Calculated properties

Task: estimate the r2SCAN result for the (01-18) surface of Ti3MnCo4 (R-3m).
Answer: surface energy γ 2.5 J/m²

Task: estimate the r2SCAN result for monoclinic KHf3Te6 (C2/m).
Answer: current spin polarization P (majority minus minority) 0.00 %, smallest unscreened plasma frequency for any polarisation direction 0.29 eV, maximum directional plasma frequency ωp,max 3.00 eV, ρ × λ 41.2 10⁻¹⁶ Ω m², minimum ρλ over the transport axes 27.5 10⁻¹⁶ Ω m² and vF (rms) 4.92 10⁵ m/s

Q: What does Boltzmann equation in r2SCAN give for GdBiTe (P4/nmm)?
A: The ratio of coherence conductivity κc to total lattice thermal conductivity κL at 300 K (BTE with the r2SCAN functional) is 3.10 % and the average phonon linewidth-to-frequency ratio at 300 K from the Boltzmann transport equation with r2SCAN is 1.39 %.

Task: estimate the r2SCAN result for Y4Pd3Al16 (P4/mmm).
Answer: net magnetic moment μ 0.0 μB per atom

Q: What does r2SCAN give for monoclinic Cu2ZnSiSe2S2 (C2)?
A: The density ρ is 4.73 g/cm³, the energy above the lowest-energy combination of other phases is 10 meV per atom and the cohesive energy per atom is 3.69 eV/atom.

Task: estimate the r2SCAN result for BaMg2(PO4)2 (R-3).
Answer: largest principal value of the r2SCAN BTE lattice thermal conductivity tensor at 300 K 5.86 W m⁻¹ K⁻¹

Q: What does HSE06 give for BaS2 (C2/c)?
A: The theoretical Eg is 2.6 eV.
Experiment gives BaS2 (C2/c) a band gap of 2.72 eV (nanostructure, diffuse reflectance).

Q: What does r2SCAN give for tetragonal ThScSn (I4/mmm)?
A: The rigidity modulus is 38 GPa and the Young's modulus is 99 GPa.

Q: What does r2SCAN give for monoclinic Ag3FeV2O8 (C2/c)?
A: The volume per atom is 13 Å^3/atom.
In experiments on Ag3FeV2O8 (C2/c), the volume is 12.84 Å³/atom (293 K, diffraction).

Task: estimate the PBEsol result for tetragonal Zr4In2N (I4_1/amd).
Answer: net magnetic moment μ 0.0 μB per atom

Task: estimate the r2SCAN+U result for melilite-type Ca2CoSi2O7 (remark: without LO-TO splitting).
Answer: highest-frequency Γ mode without LO–TO splitting 1028 cm^-1

Q: What does r2SCAN give for Gd3ScO6 (Ia-3)?
A: The bulk modulus K is 146 GPa.

Q: What does r2SCAN+rVV10 give for trigonal ZnGe(PO4)2 (P3_221)?
A: The formation energy from the elements is -2.1 eV/atom.

Q: What does r2SCAN give for hexagonal Ti2Mn3Ge (P6_3/mmc) (remark: the magnetic order is undecided)?
A: The net magnetic moment μ is 0.2 μB per atom.

Q: What does HSE06+D3 give for orthorhombic Sb2S3 (Pnma)?
A: The theoretical minimum direct band gap is 1.68 eV, the theoretical Eg^SOC is 1.59 eV, the density ρ is 4.91 g/cm³ and the energy above the lowest-energy combination of other phases is -82 meV per atom.
As measured, Sb2S3 (Pnma) has a smallest direct gap of 1.72 eV (single crystal, direct, optical absorption), a band gap of 1.7 eV (orthorhombic stibnite, single crystal, optical absorption) and a density of 4.57 g/cm³ (stibnite, 298 K).

Q: What does DD-r2SCANH with spin-orbit coupling give for LaGaTe2 (R-3m)?
A: The lowest direct band-to-band transition energy minus band gap in DD-r2SCANH is 0.92 eV.